Within r2SCAN, PbHfO₃ (lead hafnium oxide) in R3̄ is found to have a bulk modulus of 36 GPa. In the lab, PbHfO3 (orthorhombic perovskite, Pbam) shows a bulk modulus of 142 GPa.
PdTi₈As₄Te₈ in R3m was studied in r2SCAN, where its bulk modulus equals 33 GPa.
Within r2SCAN, Sr₂NBr in R3̄m is found to have a bulk modulus of 50 GPa.
YAlGeTe in P-3m1 was studied in r2SCAN+rVV10, where its bulk modulus equals 38 GPa.
LiUO₃Br in Imma was studied in r2SCAN+D4, where its bulk modulus equals 45 GPa.
Within r2SCAN, YAlO₃ (yttrium aluminum oxide) in P6₃cm is found to have a bulk modulus of 181 GPa. In the lab, YAlO3 (Pnma) shows a bulk modulus of 192 GPa (isothermal equation of state from diffraction to 8.8 GPa).
Within r2SCAN, Ga₂Al₄CrV₄SiO₂₄ in P1 is found to have a bulk modulus of 100 GPa.
Within r2SCAN, Ca₃NF₃ in Pm3̄m is found to have a bulk modulus of 82 GPa.
Within r2SCAN+rVV10, Sr₄YBi₂AlO₁₂ in P1̄ is found to have a bulk modulus of 140 GPa.
SrBi₁₂Sc₁₀ZrO₃₆ in P1 was studied in r2SCAN, where its bulk modulus equals 93 GPa.
L12 Pt₃Pb was studied in r2SCAN, where its bulk modulus equals 192 GPa.
Within r2SCAN, intermetallic Y₂Co₃Ga in R3̄m is found to have a bulk modulus of 99 GPa.
Within r2SCAN, WRe₄C₃ (tungsten rhenium carbide) in P6̄m2 is found to have a bulk modulus of 419 GPa.
Ca₄MgTeSe₄ in I4/m was studied in r2SCAN+rVV10, where its bulk modulus equals 52 GPa.
Within r2SCAN+D4, Bi₂CdZnO₄Cl₂ in Pm is found to have a bulk modulus of 47 GPa.
Within r2SCAN, FeGa4 in Im-3m is found to have a bulk modulus of 89 GPa.
intermetallic ZrRh₃Au₂ in P3̄m1 was studied in r2SCAN, where its bulk modulus equals 190 GPa.
BAsO3 in R3 was studied in r2SCAN+rVV10, where its bulk modulus equals 36 GPa.
Y₈As₉S₇ in Pm was studied in r2SCAN, where its bulk modulus equals 84 GPa.
Within r2SCAN, Cs₂Ba₃W₃Re₂O₂₀ in I4₁/a is found to have a bulk modulus of 40 GPa.
Within LDA, GaTh₂N₂ (gallium thorium nitride) in P4/nmm is found to have a bulk modulus of 172 GPa.
Ge₁₁Si₅O₃₂ in Cmmm was studied in r2SCAN, where its bulk modulus equals 264 GPa.
Al₂Si₂B₂O₅N₂(PO₄)(OH) in P1 was studied in r2SCAN, where its bulk modulus equals 46 GPa.
Pb4SeS3 in Pm-3m was studied in r2SCAN+rVV10, where its bulk modulus equals 59 GPa.
Within r2SCAN+rVV10, Cs₁₂LiAg₅BiTa₅Te₂₀Se₄ in F222 is found to have a bulk modulus of 15 GPa.
intermetallic ScOs₅Al₇ in I4mm was studied in r2SCAN, where its bulk modulus equals 202 GPa.
Within r2SCAN, Sr₃Ru₈O₁₆ (strontium ruthenium oxide) in P1̄ is found to have a bulk modulus of 108 GPa.
Within r2SCAN, AgF₂ (silver fluoride) in I4/mcm is found to have a bulk modulus of 64 GPa.
La3C12As2 in P-3m1 was studied in r2SCAN+D4, where its bulk modulus equals 117 GPa.
Within r2SCAN+rVV10, RuTeSe in P2₁3 is found to have a bulk modulus of 137 GPa.
Li3Y4AgSe2S6 in R-3m was studied in r2SCAN, where its bulk modulus equals 53 GPa.
CsVF₃ (cesium vanadium fluoride) in P6₃/mmc was studied in r2SCAN+U, where its bulk modulus equals 25 GPa.